Calculated properties

Q: What does harmonic phonons (r2SCAN+rVV10, with PBEsol+U's Born charges) give for manganese aluminum chloride (MnAlCl₆) (P1, triclinic)?
A: The lowest optical phonon at Γ (negative if imaginary) by r2SCAN is 98 cm⁻¹, the highest phonon at Γ without the LO shift by r2SCAN is 414 cm⁻¹, the lowest phonon among the waves that double the cell (negative if imaginary) by r2SCAN is 25 cm⁻¹, the most imaginary phonon (negative, or 0 if there is none) by r2SCAN is 0 cm⁻¹, the top of the phonon spectrum by r2SCAN is 436 cm⁻¹ and the mean phonon frequency by r2SCAN is 209 cm⁻¹.

Q: What does the RPA on parting layers (on PBEsol's orbitals, with r2SCAN+D4's spacing and relaxation) give for SiSe (Cmc21)?
A: The exfoliation energy by the RPA is 15.2 meV/Å².

Q: What does r²SCAN give for hafnium titanium phosphide (HfTiP) (Pnma, orthorhombic)?
A: The bulk modulus is 165 GPa.

Q: What does r2SCAN+rVV10 give for Ta2Fe3Ge (P63/mmc)?
A: The density is 12.35 g/cm³, the energy above competing phases is -47 meV/atom, the cohesive energy is 6.18 eV/atom and the states at Fermi level is 0.91 per eV per atom.

Q: What does HSE06+D3 give for O₅₆Se₇Te₁₆W (Cm, monoclinic)?
A: The volume is 15 Å³ per atom.

Task: estimate the r²SCAN result for magnesium palladium bismuth antimonide (Mg₈Pd₄₀BiSb₇) (I4/mmm, tetragonal).
Answer: bulk modulus 139 GPa

Task: estimate the an optimally tuned hybrid (PBE-based) result for silver magnesium tin selenide (Ag₂MgSnSe₄) (I4̄2m, tetragonal).
Answer: tuned share of exact exchange at short range 33.0 % and spread of the Wannier function that it's tuned on 2.40 Å²

Task: estimate the HSE06 with spin-orbit coupling where it matters, over all directions result for TiSnO4 (Cmmm).
Answer: electron effective mass 0.70 electron masses

Task: estimate the HSE06 result for antiperovskite Ca₃NSb.
Answer: theoretical band gap 1.1 eV

Measurements on BaPb3 (Mg3In type, R-3m) find a density of 9.62 g/cm³ (single crystal, X-ray density, single-crystal X-ray diffraction).
Q: What does r²SCAN give for BaPb₃ intermetallic (P6₃/mmc, hexagonal)?
A: The density is 9.13 g/cm³, the energy above competing phases is 8 meV/atom, the cohesive energy is 3.11 eV/atom and the states at Fermi level is 0.43 per eV per atom.

Task: estimate the r2SCAN+DMFT at 600 K with J = 1.2 eV and a fixed double counting, paramagnetic result for YCo5 (P6/mmm) (j: 1.2, double counting: fixed, kelvin: 600).
Answer: paramagnet's gap by DMFT 0.0 eV

Task: estimate the PET-MAD, on structures that it relaxed and DFT didn't result for the (100) facet of titanium molybdenum nitride (Ti₇MoN₈) (Fm3̄m, cubic) (remark: on the TiN side of (100), O next to Ti, H to N and Ti).
Answer: barrier to splitting adsorbed H2O by a learned potential, which relaxed the structures 0.50 eV and transition-state energy for splitting H2O by a learned potential, which relaxed the structures -0.10 eV

Q: What does r²SCAN give for FGaO (Pnma, orthorhombic)?
A: The formation energy is -2.4 eV per atom.

Task: estimate the r2SCAN+rVV10 result for lithium aluminum oxide (LiAl₅O₈) (F4̄3m, cubic).
Answer: magnetic moment 0.0 μB per atom

Q: What does r²SCAN give for the (121) facet of AsInS₄ (I4̄, tetragonal) (alternate slab termination)?
A: The surface energy is 0.4 J/m².

Task: estimate the r²SCAN result for Ag₃O₇P₂ (Imma, orthorhombic).
Answer: volume 14 Å³ per atom

Task: estimate the r2SCAN+rVV10 result for barium rhodium germanide (Ba₃Rh₄Ge₁₆) (I4/mmm, tetragonal).
Answer: theoretical band gap 0.0 eV

Q: What does HSE06 with spin-orbit coupling where it matters, averaged at 300 K, over all directions give for HgInPSe (R3m, rhombohedral)?
A: The mean hole mass in HSE06 is 0.41 mₑ.

Task: estimate the a fit to the RPA's screening (on r2SCAN's bands) result for silver zinc indium sulfide (AgZn₃InS₅) (P1, triclinic).
Answer: inverse range of the screening 1.26 Å⁻¹

As measured, MoB2 (R-3m) has a bulk modulus of 314 GPa (powder, synchrotron XRD in diamond anvil cell to 24.1 GPa).
Task: estimate the r²SCAN result for beta-MoB2 (R-3m).
Answer: bulk modulus 312 GPa

Task: estimate the r2SCAN+rVV10 result for the (0001) facet of PtSSe (P3m1, trigonal).
Answer: surface energy 0.2 J/m²

Q: What does r2SCANh give for Zn16HfTi7O32 (C2/m)?
A: The volume is 11 Å³ per atom.

Q: What does r2SCAN+rVV10 give for the (130) facet of Ag₂CdSSnTe₃ (Cm, monoclinic)?
A: The surface energy is 0.4 J/m².

Q: What does r2SCAN+rVV10 give for β-N₂SZr₂?
A: The bulk modulus is 175 GPa.

Q: What does r2SCAN+U give for the (120) facet of CaCo₈Nb₈O₄₈Sr₁₅ (Cm, monoclinic) (spin-restricted)?
A: The surface energy is 1.8 J/m².

Q: What does r²SCAN give for the (0001) surface of BaZnO2 (P3121)?
A: The surface energy is 0.9 J/m².

Q: What does r²SCAN give for the neutral v_S defect in Er₂GeS (R3̄m, rhombohedral) (S-rich)?
A: The formation energy is 5.2 eV.

Task: estimate the r²SCAN result for GeTb₅Te₅ (C2/m, monoclinic).
Answer: shear modulus 35 GPa and Young's modulus 86 GPa

Q: What does r2SCAN+U give for barium copper cobalt oxide (Ba₇Cu₂₄CoO₃₂) (Fmm2, orthorhombic)?
A: The shear modulus is 38 GPa and the Young's modulus is 98 GPa.

Task: estimate the r2SCAN+rVV10 result for Sr3N2 (Ia-3).
Answer: surface energy of the lowest termination of (001) 0.80 J/m²

Task: estimate the r2SCANh result for yttrium bismuth aluminum oxide (Y₁₇Bi₆AlO₃₆) (P1, triclinic).
Answer: formation energy -3.1 eV per atom

Q: What does r2SCAN+rVV10 give for cesium bismuth cadmium telluride (CsBiCdTe₃) (Cmcm, orthorhombic)?
A: The volume is 38 Å³ per atom.